Cu4Al3 in R3 by LDA → atomic volume 12 Å³ per atom
Sc2Ni9Ga in P4/mmm, Fe_Ni (site 3 of 4), 1 in 36 by r2SCAN → near-Fermi-level density of states (DOS, window half-width ≈ 0.4 eV) 0.599 states/eV per atom, DOS spin polarization near EF -54.29 %, net spin magnetization integrated over the cell 10.62 μ_B, largest atomic spin magnetic moment 3.022 μ_B
Fe4PdNi5 in Pmmm, (110) surface, 6.1 Å film by HSE03 → near-Fermi-level density of states (DOS, window half-width ≈ 0.2 eV) 0.376 states/eV per atom, DOS spin polarization near EF -31.52 %, largest atomic spin magnetic moment 3.344 μ_B
Sr4Mg3 in I4/mmm by PBEsol → near-Fermi-level density of states (DOS, window half-width ≈ 0.2 eV) 0.868 states/eV per atom
In6Ga2Bi(010) in C2/m, 4.7 Å film by r2SCAN (remark: doubtful) → near-Fermi-level density of states (DOS, window half-width ≈ 0.2 eV) 0.332 states/eV per atom
SrFeRhAs2 in I-4m2 by r2SCAN → cell parameter a 3.992 Å, length of lattice vector c 12.00 Å
Sc2AgZn in P4/mmm, Ti_Sc, 1 in 16 by r2SCAN → near-Fermi-level density of states (DOS, window half-width ≈ 0.4 eV) 0.736 states/eV per atom, DOS spin polarization near EF 3.61 %, net spin magnetization integrated over the cell 2.097 μ_B, largest atomic spin magnetic moment 1.405 μ_B
BaCuSeF in P4/nmm by vdW-DF2 → computed band gap 1.5 eV [lab value: band gap = 3.0 eV (optical measurement)]